Simulation summary

* NbTaLa2O8 (P2, no. 3): DFT-r2SCAN volume 14 Å³ per atom
* Hg5MgS3Se3 (P3m1): DFT-PBEsol volume 27 Å³ per atom
* Cu2YSb (P63/mmc, no. 194): MS0 volume 18 Å³ per atom
* AlTlCu2Se4 (I-42m, no. 121): DFT-r2SCAN volume 24 Å³ per atom
* Ni7CoSi2Ge2 (Pm, no. 6), at p = 15 GPa: DFT-r2SCAN volume 10 Å³ per atom
* SnLa2CaO6 (R-3, no. 148): DFT-PBEsol volume 14 Å³ per atom
* SrLaVO4 (I4mm): SevenNet-0 (machine-learned potential) volume 14 Å³ per atom
* A15 PtNb3, biaxially strained by -2% in the (110) plane: DFT-HSE06 volume 17 Å³ per atom [measured: unstrained PtNb3 (Pm-3n): volume 17.13 Å³/atom (diffraction)]
* CH3SiNO (Pnma, no. 62): rVV10 volume 12 Å³ per atom
* Ni3CoGe2Si2 (Amm2, no. 38): DFT-r2SCAN volume 12 Å³ per atom
* BiScBa2N6 (P4/mmm, no. 123), +1.6% axial strain in the [110] direction: HISS volume 16 Å³ per atom
* CoMnCaBaO5 (I4/mmm, no. 139): DFT-r2SCAN volume 12 Å³ per atom
* CrCaH6 (R-3, no. 148): DFT-r2SCAN volume 8 Å³ per atom
* NbTiSb (P4/nmm, no. 129): PET-OMat-S (machine-learned potential) volume 19 Å³ per atom
* PdZrSi (Pnma, no. 62), at p = 2 GPa: DFT-HSE06 volume 16 Å³ per atom
* W2TaN3 (R32, no. 155): TM volume 10 Å³ per atom
* MgCaSrPAs (Cmc21, no. 36), biaxially strained by +1.2% in the (100) plane: mBEEF volume 27 Å³ per atom
* Mo3AlC2 (P63/mmc): PET-OMat-S (machine-learned potential) volume 12 Å³ per atom
* In3Ag2Ni (P3m1, no. 156): DFT-PBEsol volume 19 Å³ per atom
* Ta5Ti2 (I4/mmm, no. 139), biaxially strained by -3.6% in the (100) plane: EAM (force field) volume 17 Å³ per atom
* Ti2ZrMoO8 (P422, no. 89): DFT-PBEsol volume 10 Å³ per atom
* TiTaSi4 (P2/c, no. 13), biaxially strained by -1.5% in the (100) plane: DFT-PBEsol volume 14 Å³ per atom
* PtZn8 (I4/mmm): SOGGA11 volume 15 Å³ per atom
* Sr2ScAgO6 (Fm-3m): DFT-PBEsol volume 13 Å³ per atom